PBEsol gives Cs2KInBr4 [P2/m, no. 10] (external pressure of 4.5 GPa) (remark: without LO-TO splitting) a top zone-centre optical mode of 171 cm^-1.
rVV10 predicts that Ta2CSe2 [R-3m, no. 166] (remark: without LO-TO splitting) has a top zone-centre optical mode of 556 cm^-1.
r2SCAN predicts that Sn2Si3C4Ge [I-4m2, no. 119] (remark: without LO-TO splitting) has a top zone-centre optical mode of 725 cm^-1.
r2SCAN predicts that NaNbO3 [P4mm, no. 99] (remark: without LO-TO splitting) has a top zone-centre optical mode of 674 cm^-1.
r2SCAN gives In2Al2PSb3 [P3m1, no. 156] (remark: without LO-TO splitting) a top zone-centre optical mode of 408 cm^-1.
In the lab, SiO2 (P42/mnm) at ambient pressure shows a highest zone-centre phonon of 966.2 cm⁻¹ (Raman). r2SCAN predicts that SiO2 [C222_1, no. 20] (external pressure of 4 GPa) (remark: without LO-TO splitting) has a top zone-centre optical mode of 1279 cm^-1.
In experiments on unstrained Si (4-layer polytype, P63/mmc), the highest zone-centre phonon is 516 cm⁻¹ (powder, Raman at room temperature). modified Tersoff (force field) predicts that hexagonal diamond Si (-0.5% uniaxial deformation along [0001]) (remark: without LO-TO splitting) has a top zone-centre optical mode of 618 cm^-1.
r2SCAN gives MgCd3 [Pm-3m, no. 221] (remark: without LO-TO splitting) a top zone-centre optical mode of 192 cm^-1.
PBEsol gives MgCd5Se6 [C222, no. 21] (remark: without LO-TO splitting) a top zone-centre optical mode of 278 cm^-1.
HSE06+D3 predicts that ZrP2O6F2 [P-3m1, no. 164] (remark: without LO-TO splitting) has a top zone-centre optical mode of 1166 cm^-1.
PBEsol predicts that Al2S3 [I4_1md, no. 109] (remark: without LO-TO splitting) has a top zone-centre optical mode of 534 cm^-1.
PBEsol predicts that Sr5MgO6 [C2/m, no. 12] (remark: without LO-TO splitting) has a top zone-centre optical mode of 452 cm^-1.
Measurements on N2 (Pa-3) at ambient pressure find a highest zone-centre phonon of 2328 cm⁻¹ (Raman). HSE06+D3 gives γ-nitrogen (N) (external pressure of 1 GPa) (remark: without LO-TO splitting) a top zone-centre optical mode of 2559 cm^-1.
PBEsol gives RbKBaSrCl6 [R3, no. 146] (remark: without LO-TO splitting) a top zone-centre optical mode of 222 cm^-1.
r2SCAN gives Ra2CdSeO6 [Fm-3m, no. 225] (lattice fixed to that of Ra2ZnSeO6) (remark: without LO-TO splitting) a top zone-centre optical mode of 700 cm^-1.
PBEsol gives InGe [P4/mmm, no. 123] (remark: without LO-TO splitting) a top zone-centre optical mode of 134 cm^-1.